Simulation summary

When Fe₂Co₃Ni₃ (P4mm, no. 99) is calculated with r2SCAN, the net magnetic moment is 1.62 μB/atom. When CdIn (Pmmn, no. 59) is calculated with PBEsol, the longest distance from In to its first shell of neighbours is 3.345 Å. When HfMo₂N₃ (P-3m1, no. 164) is calculated with MACE-MPA-0 (machine-learned potential), the lowest optical phonon at the zone centre (negative if imaginary) is 61.71 cm⁻¹. When AuCuBr₂ (P-4m2, no. 115) is calculated with PBE+D4, the calculated band gap is 0.26 eV. When ScBiAl₂O₆ (R3, no. 146) (with the lattice vectors of ScInAl₂O₆) is calculated with PBEsol, the calculated smallest direct gap is 3.096 eV. We ran r2SCAN on Pb₄FeRuTa₂O₁₂ (I4/mmm, no. 139) and found that its density of states within about 0.4 eV of the Fermi level is 0.131 states/eV per atom, its spin polarisation near the Fermi level is -95.88 % and its largest spin moment on one atom is 3.728 μB. When LiMnVO4 (Cmcm) is calculated with r2SCAN, the net magnetic moment is 0.00 μB/atom. We ran revPBE on PtAu (P-6m2, no. 187) (+2.25% (0001) biaxial strain) (remark: doubtful) and found that its density of states within about 0.2 eV of the Fermi level is 0.600 states/eV per atom and its energy relative to the unstrained cell is 14.46 meV/atom. We ran PBEsol on rock-salt HgS (pressure: 6 GPa) and found that its calculated band gap is 0.00 eV. When HgS (α (trigonal)) at ambient pressure is measured, the band gap is 2.0 eV. When FeMn₂CSn (P4/mmm, no. 123) (pressure: 2 GPa) is calculated with PBE, the change in volume is -1.162 %. We ran r2SCAN on delta′-NbN and found that its volume is 10.7 Å³/atom. In experiments on NbN (P63/mmc), the volume is 10.55 Å³/atom (diffraction). We ran PBE on BaPbTi₂S₆ (P4/mmm, no. 123) (remark: doubtful: it includes the strain energy of another functional's geometry) and found that its formation energy is -1.19 eV/atom. When Zr3V2Si3 (Cmcm) is calculated with PBE, the lattice constant a is 3.616 Å, the lattice constant b is 11.33 Å and the lattice constant c is 13.27 Å. We ran MACE-MPA-0 (machine-learned potential) on HfMoS₅ (I4mm, no. 107) (pressure: 2 GPa) and found that its volume is 33.9 Å³/atom. We ran PBEsol on a two-dimensional (2D) nanosheet of NbMoS₄ (in-plane uniaxial ε = -0.75%, ⊥ shortest lattice translation) and found that its density of states within about 0.2 eV of the Fermi level is 0.488 states/eV per atom, its energy relative to the unstrained cell is 0.681 meV/atom and its uniaxial stress, positive in tension is -0.860 N/m. We ran MACE-MPA-0 (machine-learned potential) on HfZr₂TiN₄ (Pmm2, no. 25) and found that its volume is 11.5 Å³/atom.